Calculated properties

- 2H-molybdenum diselenide, wavelength: 1550: HSE06 with independent particles linear absorption coefficient at a wavelength of 1550 nm from HSE06 hybrid-functional bands 0 per μm, ε∞ (HSE06-IPA) 12.01 [observed: electronic permittivity 17.1 (2H, in the basal plane, infrared reflectivity)]
- BaCu2O4 (Fmmm), temperature: 300: Boltzmann equation in r²SCAN+U κl,avg (300 K, phonon BTE, r2SCAN+U) 13.49 W/m-K, lowest directional κL at 300 K (r²SCAN+U) 4.23 W/m-K, lattice thermal conductivity anisotropy κ_max/κ_min at 300 K (r2SCAN+U) 7.2, mean relative phonon linewidth at 300 K (r2SCAN+U) 1.5 %, relative contribution of phonon coherences to the lattice thermal conductivity at 300 K (BTE, r2SCAN+U) 2.00 %
- YTc5Si (Amm2): DFT-r2SCAN ΔEf -0.17 eV per atom
- rhombohedral Nb3Mo2B12 (R-3m), (01-15) surface: DFT-r2SCAN specific surface energy 2.28 J/m²
- cubic ScMgRhSn (F-43m): DFT-r2SCAN computed bandgap 0.42 eV
- orthorhombic SrAuAl4 (Cmcm), (130) surface: DFT-r2SCAN (remark: perhaps lowered by a distortion) specific surface energy 0.88 J/m²
- rhombohedral Na2TaWO6 (R-3): DFT-PBEsol room-temperature resistivity 11.1 μΩ-cm
- hexagonal BaPd3Sb5 (P6/mmm): DFT-r2SCAN K0 43 GPa
- chalcopyrite cadmium germanium phosphide (I-42d): G0W0 with spin-orbit coupling computed bandgap 1.65 eV [observed: band gap 1.7 eV (single crystal, absorption edge and electroreflectance)]
- Zn3FeB6O13 (Cm): r²SCAN+U shear modulus 90 GPa, E-modulus 235 GPa
- hexagonal hafnium disulfide (HfS2) (P6_3/mmc): HSE06+D3 computed bandgap 0.54 eV [observed: HfS2 (1T, CdI2-type, P-3m1): band gap 1.99 eV (300 K, optical absorption)]
- tetragonal NbNF (P4/mmm): DFT-r2SCAN ΔEf -2.06 eV per atom
- orthorhombic Ni6CrO8 (Cmmm): r²SCAN+U+rVV10 total magnetic moment per atom 0.27 μB per atom
- monoclinic hafnium oxide (HfO2) (C2/m): DFT-r2SCAN density 8.04 g cm⁻³, energy relative to competing phases 82 meV per atom, atomisation energy per atom 7.73 eV per atom [observed: HfO2 (phase not stated): cohesive energy 7.98 eV per atom (atomization enthalpy at 298 K, from measured heats, thermochemical cycle); HfO2 (tetragonal, P42/nmc): density 10.01 g/cm³ (high-temperature phase)]
- rhombohedral NiPtO3 (R-3), (0001) surface: DFT-r2SCAN E_vac − E_VBM 5.52 eV
- rhombohedral PbReO3F3 (R3): r²SCAN+rVV10 shear modulus 19 GPa, E-modulus 50 GPa
- monoclinic tantalum oxide dichloride (TaOCl2) (C2/m), element: O, hole: whole: r²SCAN, with a whole hole first-inflection energy of the oxygen K absorption edge with a full 1s core hole 531.3 eV, position of the first O K-edge XANES peak (full core hole) 531.9 eV, cross-section σ at the first oxygen K-edge NEXAFS peak with a full 1s hole 1.198 Mb, O K-edge XANES main peak position with a full core hole 531.9 eV
- triclinic LiLa3Y3Al3Se14 (P1): evGW0 computed bandgap 3.76 eV
- trigonal LaTiSbO6 (P312): Boltzmann equation in r²SCAN fractional contribution of intermode tunnelling to κph at T = 300 K from the phonon Boltzmann equation in r2SCAN 4.89 %, ratio of κL in the most conductive direction to that in the least conductive at 300 K (Boltzmann transport, r²SCAN) 1.24, lowest directional κL at 300 K (r2SCAN, phonon BTE) 4.29 W/m-K, average relative linewidth ⟨Γ/ω⟩ at 300 K from the r2SCAN phonon Boltzmann equation 2.02 %, direction-averaged lattice contribution to the thermal conductivity at 300 K from Boltzmann transport theory at the r2SCAN level 4.97 W/m-K, average lattice thermal conductivity at 300 K for a grain size of 20 nm (r2SCAN) 2.7 W/m-K
- Ac4AsS3 (Cmmm): DFT-r2SCAN ΔEf -2.19 eV per atom
- orthorhombic PrWN3 (Pna2_1): r²SCANh (remark: 4f levels left out) computed bandgap 1.81 eV
- rhombohedral Ca3Mg2O2N2 (R-3m): G0W0 from r²SCAN smallest direct bandgap in single-shot GW (G₀W₀) with spin–orbit effects 4.55 eV, computed offset of the smallest direct gap above the band gap in G0W0 with SOC 0.00 eV
- Pb2Lu2O5 (P-4m2): DFT-r2SCAN density 8.96 g cm⁻³, energy relative to competing phases 177 meV per atom, atomisation energy per atom 5.69 eV per atom
- cubic silver phosphide (Ag3P) (I-43d), no spin: r²SCAN+rVV10 average volume per atom 18.2 Å3/atom